rSCAN predicts that BaSrAg4S4 (C2/m) (remark: doubtful: it includes the strain energy of another functional's geometry) has a SrAg2S2–BaAg2S2 mixing energy (P-3m1 endmembers as reference) of 6.439 meV atom⁻¹.
DFT-HSE06 predicts that Ra2CdSeO6 (Fm-3m) has an average electron effective mass of 0.21 m_e.
DFT-PBEsol predicts that MgSnO3 (C2/m) has a lowest zone-center optical phonon frequency (negative if imaginary) of 84.53 cm^-1, a mean clamped-ion dielectric constant of 3.884 and an isotropically averaged refractive index n(λ → ∞) of 1.971.
DFT (LDA) gives GaVO4 (Cmcm) (remark: doubtful: it includes the strain energy of another functional's geometry) a formation energy per atom of -2.46 eV per atom.
optB88-vdW gives silver (Fm-3m) a mean atomic volume of 17.8 Å³/atom. As measured, it has a volume of 16.87 Å³/atom (diffraction).
r²SCAN+D3(BJ)-ATM predicts that rhombohedral antimony (ε_biax = +0.5% in the (11-20) plane) has a mean atomic volume of 31.0 Å³/atom. Measurements on unstrained Sb (R-3m) find a volume of 30.20 Å³/atom (diffraction).
MACE-MPA-0 (machine-learned potential) predicts that In2Au3As5 (R3m) has a Voigt–Reuss–Hill shear modulus of 10.65 GPa, an isotropic Young's modulus in the Voigt–Reuss–Hill (VRH) scheme of 30.01 GPa, a single-crystal elastic constant C11 of 77.84 GPa, a single-crystal elastic constant C12 of 50.93 GPa, a single-crystal elastic constant C13 of 41.89 GPa and a single-crystal elastic constant C33 of 71.04 GPa.
DFT-PBEsol predicts that BaCaLa2O5 (Immm) has a mean atomic volume of 16.9 Å³/atom.
DFT (LDA) gives MnPb (P213) a total magnetic moment per atom of 1.92 μ_B/atom.
DFT (LDA) gives CV2 (P-3m1) (uniaxial strain ∥ [11-20]: -1.2%) a lowest zone-center optical phonon frequency (negative if imaginary) of 211.9 cm^-1.
TASK predicts that lanthanum orthoantimonate (C2/c) (remark: doubtful) has a mh* (harmonic average over directions) of 3.220 m_e.
DFT-PBEsol gives CaMo2O5 (P21/m) (-1.5% biaxial strain in the (100) plane) (remark: doubtful: it relaxed to a cell whose proportions differ from the given one's by over 8%) a lowest zone-center optical phonon frequency (negative if imaginary) of -105.7 cm^-1.